At the DFT (r2SCAN) level, rhombohedral Hf₂Ti₂CN₃ (space group R-3m, no. 166) (cell parameters taken from Hf₂Zr₂CN₃) shows an average DOS within approximately ±0.2 eV of the Fermi level of 0.350 states/eV per atom. According to DFT (r2SCAN), orthorhombic ordered PbZr₀.₅Ti₀.₅O₃ (space group Pmm2, no. 25) (remark: without LO-TO splitting) has a maximum zone-center phonon frequency (no LO-TO splitting) of 729 cm⁻¹. According to DFT (LDA), a sheet of Mn2AsPS6 (+1.5% biaxial strain in its plane) has a highest spin magnetic moment among all atomic sites of 3.666 Bohr magnetons. At the DFT-PBE level, trigonal CoNiPCl (space group P3m1, no. 156) shows a ΔHf of -0.1 eV per atom. According to HSE06@PBE, trigonal HfSiC₂ (space group P3m1, no. 156) (biaxial ε∥ = +1.5%, (0001) plane) has a calculated energy band gap of 1.5 eV. According to DFT-PBE, trigonal ordered Mg₀.₂₅Cd₀.₂₅Zn₀.₅S (space group P3m1, no. 156) has an incompressibility of 60 GPa. At the PBE+D3(BJ) level, monoclinic ordered W₀.₅Mo₀.₅SSe (space group Pm, no. 6) (biaxial ε∥ = -4.5%, (001) plane) shows a unit-cell parameter a of 5.325 angstrom, a unit cell dimension b of 3.074 angstrom, a unit cell dimension c of 6.558 angstrom, a crystal density of 8.068 g/cm^3, a mean nearest-neighbor separation of 2.420 angstrom and a min. W–1NN distance of 2.376 angstrom. According to DFT-PBE, a sheet of ZrSe2 has a valence band maximum below the vacuum level of 5.6 eV. According to DFT-PBE, orthorhombic CrVO₄ (space group Cmcm, no. 63) (uniaxially strained by -1.5% along [001]) has an average electron effective mass of 1.97 m0. At the RPBE level, CsCl-type ScAl shows an incompressibility of 73 GPa. According to RPBE, TiWC (space group P3m1) has a volume per atom of 13 Å3/atom. At the DFT-PBEsol level, monoclinic SnTi₂O₆ (space group C2, no. 5) shows a unit-cell parameter a of 9.861 angstrom, a unit cell dimension b of 5.557 angstrom, a unit cell dimension c of 6.160 angstrom, a crystal density of 3.054 g/cm^3, a mean nearest-neighbor separation of 1.819 angstrom and a β (conventional cell) of 90.64 deg. According to rSCAN, rhombohedral SrAl₂TiO₆ (space group R32, no. 155) (at 2.5 gigapascals) has a volume per atom of 10 Å3/atom. At the SevenNet-0 (machine-learned potential) level, Cu2NiSn (space group Amm2) (+1.2% uniaxial strain along [010]) shows a strain energy per atom of 0.438 meV atom⁻¹ and a uniaxial tensile stress (negative in compression) of 0.839 GPa. At the DFT (LDA) level, Zr2TiMoTe8 (space group P2/m) (remark: doubtful: it includes the strain energy of another functional's geometry) shows a ΔHf of -0.6 eV per atom. According to DFT (r2SCAN), Rh2O3(II)-type In₂O₃ (biaxial ε∥ = +1.5%, (001) plane) has a volume per atom of 13 Å3/atom. Measurements on unstrained In2O3 (R-3c) find a volume of 12.61 Å³/atom (diffraction). According to PBE+D3(BJ), trigonal BiSbS₂ (space group P3m1, no. 156) (biaxial ε∥ = +1.2%, (0001) plane) has a volume per atom of 26 Å3/atom. At the DFT (LDA) level, cubic MnCoAgSn (space group F-43m, no. 216) (uniaxially strained by +0.8% along [111]) shows a volume per atom of 15 Å3/atom. According to DFT-PBE, orthorhombic PNbO₄ (space group Cmmm, no. 65) (remark: doubtful) has an average DOS within approximately ±0.2 eV of the Fermi level of 0.076 states/eV per atom. At the MACE-MPA-0 (machine-learned potential) level, orthorhombic ordered Mg₀.₂₅Zn₀.₇₅O (space group Amm2, no. 38) shows a ΔHf of -1.8 eV per atom. At the DFT-PBEsol level, monoclinic ordered GaTe₀.₅Se₀.₂₅S₀.₂₅ (space group Cm, no. 8) shows a volume per atom of 24 Å3/atom. At the PET-OMat-S (machine-learned potential) level, orthorhombic In₇P₅As₂ (space group Imm2, no. 44) (Imm2 configuration, 48% heteroatomic pairs) shows a ΔHf of -0.2 eV per atom. At the DFT-PBEsol level, zinc-blende ZnO shows a hole effective mass (harmonic mean over directions) of 0.329 m0. Experiment gives ZnO (wurtzite, P63mc) a hole mass of 0.58 m_e. At the DFT (r2SCAN) level, Ir2MnF12 (space group I-42d) shows a highest spin magnetic moment among all atomic sites of 4.570 Bohr magnetons. At the DFT (LDA) level, monoclinic La₂ScAlO₆ (space group C2/m, no. 12) (biaxial ε∥ = +1.5%, (100) plane) shows a hole effective mass (harmonic mean over directions) of 1.462 m0, a strain energy per atom of 5.964 meV atom⁻¹ and an average in-plane stress (σxx + σyy)/2 (tensile > 0) of 5.530 GPa. At the DFT-PBE level, InGa3P4 (space group P3m1) shows a volume per atom of 22 Å3/atom. According to DFT-PBE, orthorhombic ZrTa₇Si₈ (space group Amm2, no. 38) (remark: doubtful: it includes the strain energy of another functional's geometry) has a ΔHf of -0.3 eV per atom. According to AM05, rhombohedral YIn₂AlO₆ (space group R3, no. 146) (uniaxially strained by -0.8% along [0001]) has a volume per atom of 12 Å3/atom. According to DFT-PBEsol, monoclinic Sc₂Nb₂AuCu (space group Cm, no. 8) (biaxial ε∥ = -0.75%, (001) plane) has a unit-cell parameter a of 11.05 angstrom, a unit cell dimension b of 2.986 angstrom, a unit cell dimension c of 6.582 angstrom, a crystal density of 8.418 g/cm^3, a mean nearest-neighbor separation of 2.707 angstrom and a min. Au–1NN distance of 2.787 angstrom. According to PBEsol+U, 4H-ZnS (space group P63mc) (started as P63mc) has a calculated energy band gap of 2.2 eV. Experimentally, it has a band gap of 3.85 eV (4H). According to DFT-PBEsol, orthorhombic AuAl (space group Cmmm, no. 65) has a volume per atom of 16 Å3/atom. According to DFT (r2SCAN), a sheet of PtAsF has a calculated energy band gap of 2.1 eV.